DFT results

YScP2 (P4/mmm); PET-OMAD-S (machine-learned potential); isotropic aggregate V_S: 3.784 km/s; θ_D from the mean sound velocity: 458.5 K
cubic titanium carbide; WC; volume: 10 Å³ per atom; vs experiment: volume = 10.13 Å³/atom (diffraction)
KRb3Sr4Bi2As2 (Imm2); optPBE-vdW; electron band mass: 0.18 m_0
Hf2TaNb5S12 (P1); HSE06; mass density: 5.450 g/cm3; mean NN distance: 2.435 angstrom; length of lattice vector a: 7.803 angstrom; length of lattice vector b: 7.803 angstrom; unit-cell parameter c: 7.809 angstrom; mean interatomic distance between hafnium and its 6 nearest neighbouring atoms: 2.506 angstrom
Ag2Bi2S3Se (C2), fixed Ag2Tl2S3Se cell; PET-MAD-S 1.6 (machine-learned potential) (remark: without LO-TO splitting); top zone-centre optical mode: 310 cm⁻¹
SnSb2O6 (C2/c); HSE06; formation energy from the elements: -1.3 eV/atom
W2Ni (I4/mcm); MS-PBEl; near-Fermi-level density of states (DOS, window half-width ≈ 0.4 eV): 0.894 states/eV per atom
KBiO2 (C2/c); LDA (remark: doubtful: it relaxed to a cell whose proportions differ from the given one's by over 8%); volume: 17 Å³ per atom; vs experiment: volume = 18.92 Å³/atom (diffraction)
Ir2AlSi (Fm-3m); r²SCAN; lowest optical-branch frequency at the BZ center (negative for an imaginary mode): 115.4 cm⁻¹
Li4SrAs2 (R-3m); PBEsol; static ε_r: 17
PtSn2S5Se (P3m1); HSE06+D3(BJ); volume: 21 Å³ per atom
Hg3ZnSe4 (I-42m); MACE-MPA-0 (machine-learned potential); formation energy from the elements: -0.3 eV/atom
CaCuO2 (P4/mmm), +0.8% biaxial strain in the (110) plane; r²SCAN; electron-phonon coupling constant λ: 0.119; electron mean free path λ (300 K): 30.32 nm
germanium ditelluride (P-3m1); optB88-vdW; lowest optical-branch frequency at the BZ center (negative for an imaginary mode): 102.9 cm⁻¹
Cd2HgZnSeS3 (Pmm2); optB88-vdW (remark: doubtful: it includes the strain energy of another functional's geometry); Cd2HgZnSe4–Cd2HgZnS4 mixing energy (Pmm2 endmembers as reference): 6.319 meV/atom
orthorhombic tin monoselenide (Pnma), ε_[100] = +0.8%, uniaxial; rVV10; lowest optical-branch frequency at the BZ center (negative for an imaginary mode): 22.12 cm⁻¹
BaCu2AlS4 (I-42m); MS-PBEl (remark: doubtful: it includes the strain energy of another functional's geometry); formation energy from the elements: -0.9 eV/atom
CdRhNiTl (F-43m); rMS-RPBEl; near-Fermi-level density of states (DOS, window half-width ≈ 0.2 eV): 0.653 states/eV per atom; average electron speed at the Fermi level: 4.249 10⁵ m/s
NaAu2AlF6 (R-3); PBEsol; theoretical E_g^dir: 0.930 eV
HfZrTi2Si4 (Pm); r²SCAN; electron-phonon coupling constant λ: 0.137; electron mean free path λ (300 K): 15.29 nm
In2Ga2NP2As (Pmm2); PBEsol; near-Fermi-level density of states (DOS, window half-width ≈ 0.4 eV): 0.046 states/eV per atom; highest Gamma-point phonon wavenumber of the calculated cell: 496.5 cm⁻¹; In4NP2As–Ga4NP2As mixing energy (Pmm2 endmembers as reference): 43.08 meV/atom
calcium zirconate (R-3c); LDA; electron band mass: 0.69 m_0
tricopper silicide (P4/mmm); LDA; volume: 11 Å³ per atom
K2CdSnS4 (C2), +1.6% uniaxial strain along [010]; r²SCAN; elastic strain energy: 0.188 meV/atom; uniaxial stress σ (positive in tension): 0.132 GPa